{"compound": "Al₂GaInAu₄S₈", "space_group": "Amm2", "method": "TASK", "directional harmonic mean hole mass ⟨1/mh*⟩⁻¹ [mₑ]": 0.526}
{"compound": "B-Ta2O5", "space_group": "C2/c", "system": "-1% biaxial strain in the (100) plane", "method": "DFT-PBEsol", "directional harmonic mean hole mass ⟨1/mh*⟩⁻¹ [mₑ]": 3.808, "total energy per atom referenced to zero strain [meV per atom]": 2.398, "mean in-plane normal stress in the tension-positive convention [GPa]": -2.846}
{"compound": "CsRb3Gd4S8", "space_group": "R-3m", "method": "DFT-PBEsol", "directional harmonic mean hole mass ⟨1/mh*⟩⁻¹ [mₑ]": 0.492, "Voigt–Reuss–Hill shear modulus [GPa]": 26.51, "E_VRH [GPa]": 66.34, "elastic stiffness constant C11 [GPa]": 84.10, "elastic stiffness constant C12 [GPa]": 23.65, "elastic stiffness constant C13 [GPa]": 26.03}
{"compound": "C₆H₆Cl₂N₂O", "space_group": "P1̄", "method": "r²SCAN+D3(BJ)", "remark": "doubtful", "directional harmonic mean hole mass ⟨1/mh*⟩⁻¹ [mₑ]": 2.852}
{"compound": "C₆H₁₁NO₂", "space_group": "Pna2₁", "system": "at 6 GPa", "method": "DFT-r2SCAN", "remark": "doubtful", "directional harmonic mean hole mass ⟨1/mh*⟩⁻¹ [mₑ]": 1.634}
{"compound": "Pb₄MgSSe₄", "space_group": "I4/m", "method": "DFT-r2SCAN", "directional harmonic mean hole mass ⟨1/mh*⟩⁻¹ [mₑ]": 0.225}
{"compound": "CsBrCl2", "space_group": "P63/mmc", "method": "GLLB-SC", "remark": "doubtful", "directional harmonic mean hole mass ⟨1/mh*⟩⁻¹ [mₑ]": 2.858}
{"compound": "MgCd2HgSe4", "space_group": "P3m1", "method": "DFT (LDA)", "remark": "doubtful: the gap is so narrow that the bands may be inverted", "directional harmonic mean hole mass ⟨1/mh*⟩⁻¹ [mₑ]": 0.116}
{"compound": "Bi2SO5", "space_group": "P1", "method": "DFT-PBEsol", "directional harmonic mean hole mass ⟨1/mh*⟩⁻¹ [mₑ]": 1.053, "Voigt–Reuss–Hill shear modulus [GPa]": 30.69, "E_VRH [GPa]": 76.69, "νH": 0.249, "polycrystalline longitudinal sound velocity [km/s]": 3.425}
{"compound": "C₂H₆Cl₅SeTa", "space_group": "Cmc2₁", "system": "under +3.38% shear between [001] and [100]", "method": "DFT (LDA)", "directional harmonic mean hole mass ⟨1/mh*⟩⁻¹ [mₑ]": 4.029}
{"compound": "C8H14O6Se2", "space_group": "P-1", "method": "OFR2", "remark": "doubtful", "directional harmonic mean hole mass ⟨1/mh*⟩⁻¹ [mₑ]": 4.054}
{"compound": "RhBaO₆Cl", "space_group": "P312", "method": "DFT-r2SCAN", "remark": "doubtful: two programs disagree under PBEsol", "directional harmonic mean hole mass ⟨1/mh*⟩⁻¹ [mₑ]": 2.838}
{"compound": "Al₆GaSb₄As₃", "space_group": "R3m", "system": "(0001) plane strained biaxially by -1.5%", "method": "DFT-PBEsol", "directional harmonic mean hole mass ⟨1/mh*⟩⁻¹ [mₑ]": 0.180, "total energy per atom referenced to zero strain [meV per atom]": 4.956, "mean in-plane normal stress in the tension-positive convention [GPa]": -2.018}
{"compound": "C6H5ClN2", "space_group": "P-1", "method": "r²SCAN+D3(BJ)", "remark": "doubtful", "directional harmonic mean hole mass ⟨1/mh*⟩⁻¹ [mₑ]": 4.019}
{"compound": "diphosphorus trisulfide (P₂S₃)", "space_group": "Pnma", "method": "rev-vdW-DF2", "directional harmonic mean hole mass ⟨1/mh*⟩⁻¹ [mₑ]": 0.638, "median energy of optical transitions [eV]": 3.278}
{"compound": "LaTaN2O", "space_group": "Fmmm", "system": "-1.5% uniaxial strain along [100]", "method": "DFT-PBEsol", "directional harmonic mean hole mass ⟨1/mh*⟩⁻¹ [mₑ]": 0.294, "total energy per atom referenced to zero strain [meV per atom]": 3.387, "longitudinal stress in uniaxial tension (+) or compression (−) [GPa]": -5.489}
{"compound": "C₁₀H₄Cl₂N₂S", "space_group": "P1̄", "system": "at 1.5 GPa", "method": "r²SCAN+D3(BJ)", "remark": "doubtful", "directional harmonic mean hole mass ⟨1/mh*⟩⁻¹ [mₑ]": 1.280}
{"compound": "RbInI4O12", "space_group": "C2", "method": "DFT-r2SCAN", "remark": "doubtful", "directional harmonic mean hole mass ⟨1/mh*⟩⁻¹ [mₑ]": 3.020}
{"compound": "PdTe2Br6", "space_group": "P-1", "method": "rVV10", "directional harmonic mean hole mass ⟨1/mh*⟩⁻¹ [mₑ]": 1.481, "Voigt–Reuss–Hill shear modulus [GPa]": 5.13, "E_VRH [GPa]": 13.83, "νH": 0.348}
{"compound": "GaKBr₆", "space_group": "P1", "system": "uniaxial [001] strain of -1%", "method": "DFT (LDA)", "remark": "doubtful", "directional harmonic mean hole mass ⟨1/mh*⟩⁻¹ [mₑ]": 3.062}
{"compound": "Sn₄H₈N₂S₂", "space_group": "C2/c", "method": "r²SCAN+rVV10+SOC", "directional harmonic mean hole mass ⟨1/mh*⟩⁻¹ [mₑ]": 2.428}
{"compound": "Zn₂Pb₂S₃Se", "space_group": "R3m", "method": "DFT-r2SCAN", "remark": "doubtful: the gap is so narrow that the bands may be inverted", "directional harmonic mean hole mass ⟨1/mh*⟩⁻¹ [mₑ]": 0.303}
{"compound": "C₁₈H₁₂N₄", "space_group": "P1̄", "system": "at 0.5 GPa", "method": "r²SCAN+rVV10", "remark": "doubtful", "directional harmonic mean hole mass ⟨1/mh*⟩⁻¹ [mₑ]": 0.659}
{"compound": "Sc₄N₂Se₃", "space_group": "C2/m", "method": "BEEF-vdW", "remark": "doubtful", "directional harmonic mean hole mass ⟨1/mh*⟩⁻¹ [mₑ]": 0.752}
{"compound": "Ag2InBr5", "space_group": "Cmcm", "method": "DFT-PBEsol", "directional harmonic mean hole mass ⟨1/mh*⟩⁻¹ [mₑ]": 0.709}
{"compound": "Cu4CoSn2S7", "space_group": "C2", "method": "DFT-r2SCAN", "remark": "not the ground state; doubtful: the gap is so narrow that the bands may be inverted", "directional harmonic mean hole mass ⟨1/mh*⟩⁻¹ [mₑ]": 0.180}
{"compound": "TlCsF₂", "space_group": "Amm2", "method": "TASK", "remark": "doubtful", "directional harmonic mean hole mass ⟨1/mh*⟩⁻¹ [mₑ]": 1.135}
{"compound": "NiNa₂O₂", "space_group": "Immm", "system": "-1.5% equibiaxial strain in (100), other strain components zero", "method": "DFT-PBEsol", "directional harmonic mean hole mass ⟨1/mh*⟩⁻¹ [mₑ]": 3.431, "total energy per atom referenced to zero strain [meV per atom]": 3.466, "mean in-plane normal stress in the tension-positive convention [GPa]": -2.878}
{"compound": "BiAg₂SbO₄", "space_group": "C2", "system": "lattice parameters set to K₂BiSbO₄ values", "method": "DFT-PBEsol", "directional harmonic mean hole mass ⟨1/mh*⟩⁻¹ [mₑ]": 1.161}
{"compound": "C₁₀H₄F₃NO₂S", "space_group": "P2₁/c", "method": "TASK", "remark": "doubtful", "directional harmonic mean hole mass ⟨1/mh*⟩⁻¹ [mₑ]": 5.781}
{"compound": "chalcopyrite copper gallium ditelluride", "system": "uniaxial [110] strain of +0.5%", "method": "DFT-r2SCAN", "directional harmonic mean hole mass ⟨1/mh*⟩⁻¹ [mₑ]": 0.168, "total energy per atom referenced to zero strain [meV per atom]": 0.158, "longitudinal stress in uniaxial tension (+) or compression (−) [GPa]": 0.373, "observed": "CuGaTe2 (I-42d): hole mass 0.65 m_e (powder, doped, 300 K, density-of-states mass from measured Seebeck and Hall data)"}
{"compound": "Ba2GaO3Br", "space_group": "P4/nmm", "system": "at 9 GPa", "method": "DFT-HSE06", "remark": "doubtful", "directional harmonic mean hole mass ⟨1/mh*⟩⁻¹ [mₑ]": 1.226}